Calculated properties

Within r2SCAN, Zn$_2$PbPSb (P4mm) (P = 2 GPa) is found to have a lattice constant a of 4.016 Å, a lattice constant c of 7.580 Å, a density of 6.665 g/cm³, a mean distance to the nearest neighbour of 2.672 Å, a shortest distance from P to its first shell of neighbours of 2.546 Å and a longest distance from P to its first shell of neighbours of 2.546 Å. Zn$_2$CdMgO$_4$ (Amm2) was studied in PBEsol, where its lattice constant a equals 3.319 Å, its lattice constant b equals 7.854 Å, its lattice constant c equals 8.264 Å, its density equals 5.110 g/cm³, its mean distance to the nearest neighbour equals 1.989 Å and its shortest distance from Mg to its first shell of neighbours equals 1.978 Å. Ta5NbC6 (C2/m) (+1.6% uniaxial strain along [100]) was studied in r2SCAN, where its lattice constant a equals 10.65 Å, its lattice constant b equals 3.150 Å, its lattice constant c equals 8.929 Å, its density equals 13.15 g/cm³, its mean distance to the nearest neighbour equals 2.226 Å and its shortest distance from C to its first shell of neighbours equals 2.218 Å. Within PBE, AlTa$_3$C$_2$ MAX phase is found to have a lattice constant a of 3.101 Å, a lattice constant c of 19.28 Å, a density of 12.28 g/cm³, a mean distance to the nearest neighbour of 2.310 Å, a shortest distance from C to its first shell of neighbours of 2.193 Å and a longest distance from C to its first shell of neighbours of 2.223 Å. When it is measured, a = 3.09, c = 19.16 Å and the density is 12.2 g/cm³ (theoretical density from lattice parameters). Ba2VNbO6 (P4/mmm) (+0.75% uniaxial strain along [001]) was studied in PBEsol, where its lattice constant a equals 4.012 Å, its lattice constant c equals 8.088 Å, its density equals 6.564 g/cm³, its mean distance to the nearest neighbour equals 2.156 Å, its shortest distance from V to its first shell of neighbours equals 2.006 Å and its longest distance from V to its first shell of neighbours equals 2.045 Å. MnPS3 (C2/m) (+1% biaxial strain in the (001) plane) was studied in rev-vdW-DF2, where its lattice constant a equals 6.054 Å, its lattice constant b equals 10.50 Å, its lattice constant c equals 6.676 Å, its density equals 2.987 g/cm³, its mean distance to the nearest neighbour equals 2.156 Å and its shortest distance from P to its first shell of neighbours equals 2.049 Å. Experiment gives MnPS3 (C2/m) a = 6.077, b = 10.524, c = 6.796 Å (on the paper's own axes). Within r2SCAN, MoTiZr$_2$N$_4$ (I$\bar{4}$m2) (under biaxial strain of +2% in the (001) plane) is found to have a lattice constant a of 4.550 Å, a lattice constant c of 8.745 Å, a density of 7.013 g/cm³, a mean distance to the nearest neighbour of 2.165 Å, a shortest distance from Mo to its first shell of neighbours of 2.196 Å and a longest distance from Mo to its first shell of neighbours of 2.276 Å. Within PBE, CdSnO$_3$ (cadmium metastannate) (R32) (under biaxial strain of +1% in the (11$\bar{2}$0) plane) is found to have a lattice constant a of 5.681 Å, a lattice constant c of 14.78 Å, a density of 6.804 g/cm³, a mean distance to the nearest neighbour of 2.140 Å, a shortest distance from Cd to its first shell of neighbours of 2.225 Å and a longest distance from Cd to its first shell of neighbours of 2.554 Å. Measurements on unstrained CdSnO3 (perovskite type, Pnma) find a density of 7.615 g/cm³ (X-ray cell volume). Zn$_2$Mg$_2$S$_2$SeTe (P1) (under biaxial strain of -3% in the (001) plane) was studied in PBE, where its lattice constant a equals 6.498 Å, its lattice constant b equals 6.928 Å, its lattice constant c equals 8.549 Å, its density equals 3.883 g/cm³, its mean distance to the nearest neighbour equals 2.433 Å and its shortest distance from Zn to its first shell of neighbours equals 2.332 Å. Within PBE, HoNi4As2 (P42/mnm) is found to have a lattice constant a of 7.215 Å and a lattice constant c of 3.778 Å. MgLuIn3Tl3 (P-4m2) (+1% biaxial strain in the (001) plane) was studied in PBEsol, where its lattice constant a equals 4.585 Å, its lattice constant c equals 9.410 Å, its density equals 9.713 g/cm³, its mean distance to the nearest neighbour equals 3.242 Å, its shortest distance from Tl to its first shell of neighbours equals 3.242 Å and its longest distance from Tl to its first shell of neighbours equals 3.313 Å. PtTiSi$_2$ (P2$_1$/m) (under biaxial strain of +2.25% in the (001) plane) was studied in PBEsol, where its lattice constant a equals 5.674 Å, its lattice constant b equals 3.782 Å, its lattice constant c equals 5.831 Å, its density equals 7.940 g/cm³, its mean distance to the nearest neighbour equals 2.478 Å and its shortest distance from Ti to its first shell of neighbours equals 2.547 Å.